Simulation summary

- thorium oxide sulfide (ThOS) (P4/nmm), (100) face, 9.8 Å thick film: TPSS ionization energy 4.9 eV
- In2GaSe3, sheet: PBE0@PBE (remark: doubtful) ionization energy 6.7 eV
- indium(II) telluride (InTe) (P63/mmc), 2D sheet, 3 layers thick: r2SCAN+rVV10 ionization energy 5.2 eV
- ordered Mg0.5Zn0.5Se (11-20) surface (R3m), 4.1 Å thick film: PBEsol+D3 ionization energy 6.1 eV
- α-quartz SiO2 (P3121), (0001) surface, 7.3 Å film: HSE06@PBE ionization energy 9.8 eV; vs observed: SiO2 (amorphous): ionisation energy = 9.4 eV
- gallium monoarsenide (GaAs), (110) face, 10.0 Å thick film: PBE ionization energy 4.8 eV; vs observed: ionisation energy = 5.56 eV ((110) face)
- CaMg2Bi2 (11-20) surface (P-3m1), 7.1 Å thick film: PBE ionization energy 4.0 eV
- corundum-type diindium trioxide (10-11) surface, 6.9 Å thick film: HSE06@PBE ionization energy 9.1 eV; vs observed: In2O3 (Ia-3): ionisation energy = 8.15 eV
- beta-trisilicon tetranitride (0001) surface (P63/m), 7.2 Å thick film: HSE06@PBE ionization energy 6.6 eV
- ordered Ga0.2Al0.8As0.8Sb0.2 (11-20) surface (R3m), 6.2 Å thick film: PBE ionization energy 5.1 eV
- ordered GaAs0.5Sb0.5, (11-20)-oriented slab, ~8 Å slab cut parallel to {110} of the cubic parent structure, with N occupying the outermost As sites: PBEsol+D3(BJ) ionization energy 4.6 eV
- CuPt-ordered Ga0.5Al0.5As (11-20) surface, 10.1 Å thick film: HSE06@PBE ionization energy 5.5 eV
- alpha-stannous selenide (Pnma), 2D sheet, 4 layers thick: HSE06@PBE ionization energy 4.6 eV; vs observed: SnSe (orthorhombic (GeS-type, Pnma)): ionisation energy = 4.92 eV ((100) face, XPS secondary cut-off)
- LuVAs2Cl2 (Pm), 2D sheet, layer number N = 1: PBE+D3(BJ) (remark: doubtful) ionization energy 5.4 eV
- ferroelectric orthorhombic zirconium(IV) oxide (100) surface, 7.9 Å thick film: PBEsol ionization energy 7.3 eV
- 3C-carborundum (110) surface (F-43m), 14.0 Å film with H-terminated surfaces: PBE ionization energy 5.1 eV
- ordered Hf0.5Zr0.5Te0.75Se0.75S0.5, 2D sheet: HSE06@PBE ionization energy 5.3 eV
- delafossite copper(I) gallium oxide (11-20) surface (R-3m), 5.9 Å thick film: B3LYP+D3(BJ) ionization energy 5.8 eV
- caesium iodide (CsI), (001)-oriented slab, t ≈ 12 Å, outermost Cs atoms replaced with Ag: PBE+D3 ionization energy 6.4 eV
- TiRuO4 (Cmmm), (010) surface, 6.6 Å film: r2SCAN ionization energy 5.7 eV
- Ge4S2SeTe, sheet: r2SCAN+rVV10 (remark: doubtful) ionization energy 4.4 eV
- Hf4ZrSe10 (C2/m), sheet, 1 layer: LDA ionization energy 5.9 eV
- GeSiN2O (100) surface (P21), 9.7 Å thick film: HSE06@PBE ionization energy 7.7 eV
- tin(IV) oxide (SnO2), (100)-oriented slab, t ≈ 7 Å, outermost O atoms replaced with S: PBE0@PBE ionization energy 7.1 eV
- hexagonal trilithium phosphide (10-10) surface, 14.6 Å thick film: PBEsol ionization energy 3.9 eV
- ordered Hf0.5Zr0.5O2 (010) surface (P21/m), 7.1 Å thick film: PBEsol ionization energy 5.8 eV
- ordered In0.5Al0.5N, (010)-oriented slab, around 12 Å in thickness, indices relative to the ordered structure's axes: HSE06@PBE ionization energy 6.0 eV
- lithium fluoride (LiF), (110) face, 7.2 Å thick film: rSCAN ionization energy 7.5 eV; vs observed: LiF (Fm-3m): ionisation energy = 12 eV (approximate value, top of F 2p valence band)
- ordered GaP0.5Sb0.5 (11-20) surface (P3m1), 6.2 Å thick film: PBE+D3 ionization energy 5.0 eV
- ordered Mg0.5Cd0.5S (11-20) surface (P3m1), 8.2 Å thick film: WC ionization energy 6.3 eV
- ordered Sn0.8Ge0.2S0.6Te0.4 (010) surface (R3m), 4.2 Å thick film: LDA ionization energy 5.0 eV
- Ba2S3 (110) surface (I41md), 6.5 Å thick film: PBE+D3(BJ) ionization energy 4.0 eV